DFT results

delafossite AgAlO2 (space group #166)
functional: SevenNet-0 (machine-learned potential)
modulus of rigidity (Hill average): 51.25 GPa
Young's modulus (Voigt–Reuss–Hill average): 137.8 GPa
elastic stiffness c11: 263.6 GPa
elastic stiffness c12: 83.08 GPa
elastic stiffness c13: 63.25 GPa
elastic stiffness c33: 400.0 GPa

NbPt2Co (space group #123)
functional: r2SCAN
heat of formation: -0.43 eV per atom

GaAl3P4 (space group #38)
functional: GW (G₀W₀@HSE06)
theoretical min. direct gap: 2.604 eV

SrZrTeO6 (space group #149)
functional: HSE06
m_e*: 0.56 m₀

C5FeO5 (space group #15), +2% biaxial strain in the (001) plane
functional: r²SCAN+rVV10
theoretical min. direct gap: 3.888 eV

LuIn2BiTe4 (space group #10)
functional: rSCAN
remark: doubtful: it includes the strain energy of another functional's geometry
heat of formation: -0.66 eV per atom

Au2AlGaO4 (space group #166)
functional: GAM
static k value: 12.2

RbMnCl3 (space group P4/mbm), spins parallel
functional: LDA+U
largest local spin magnetic moment μ_spin: 4.579 Bohr magnetons
measured: RbMnCl3 (phase not stated): ordered moment 4.2 μB (for Mn, 4.2 K, from (102) magnetic line, neutron diffraction)

SrMg5Ga2 (space group #71)
functional: TM
theoretical bandgap: 0.00 eV

Sn3Si (space group I-42d)
functional: rMS-RPBEl
atomic volume: 24.5 Å³ per atom

HNiTe2 (space group Pmn21)
functional: LDA
density of states within about 0.2 eV of the Fermi energy: 0.349 states/eV per atom

SrCuS2 (space group Cmcm)
functional: vdW-DF-cx
theoretical bandgap: 0.00 eV

MoZn7 (space group #225)
functional: PBEsol
density: 8.123 g/cm3
⟨d_NN⟩: 2.715 Å
cell parameter a: 7.678 Å
⟨d_NN⟩ (Mo site, 12-fold coordination): 2.715 Å

MoPt5Cu4 (space group #123), +1% biaxial strain in the (001) plane
functional: r2SCAN
density of states within about 0.2 eV of the Fermi energy: 0.708 states/eV per atom
energy difference ΔE with respect to the unstrained lattice: 1.780 meV atom⁻¹
mean in-plane stress (negative in compression): 1.937 GPa

MnP-type PdSi, +1.5% uniaxial strain along [010]
functional: optB88-vdW
density of states within about 0.2 eV of the Fermi energy: 0.236 states/eV per atom

antiperovskite La3InO
functional: MACE-MPA-0 (machine-learned potential)
min. optical phonon freq. at Γ (imag. as negative): 64.56 cm⁻¹

Sr3In2O6 (space group #139), +0.75% biaxial strain in the (001) plane
functional: r2SCAN
cell parameter a: 4.157 Å
c-axis length: 20.33 Å
density: 5.562 g/cm3
⟨d_NN⟩: 2.190 Å
shortest bond length from O to its first coordination sphere: 2.066 Å
longest O–neighbour distance in the first coordination sphere: 2.115 Å

CdZn3Se4 (space group #115)
functional: SCAN+rVV10
atomic volume: 23.8 Å³ per atom

Hf6ZrTiO2 (space group P4/mmm)
functional: r2SCAN
atomic volume: 17.9 Å³ per atom

NaSrHfNbO6 (space group #216), +3% biaxial strain in the (001) plane
functional: PBE0@PBE
theoretical min. direct gap: 4.926 eV

palmierite-type Sr3V2O8
functional: r2SCAN
theoretical bandgap: 4.05 eV
measured: band gap 3.75 eV (powder, UV-vis diffuse reflectance)

C28H16N2 (space group C2/c), at 6 GPa
functional: vdW-DF2
remark: doubtful: the cell isn't fully relaxed
atomic volume: 8.5 Å³ per atom
measured: C28H16N2 (C2/c) at ambient pressure: volume 10.38 Å³/atom (190 K, diffraction)

Ta2WSiC4 (space group #156), +1.5% biaxial strain in the (0001) plane
functional: r2SCAN
atomic volume: 13.1 Å³ per atom

Ag3Cu3Ga2 (space group #47)
functional: HSE06
density of states within about 0.2 eV of the Fermi energy: 0.257 states/eV per atom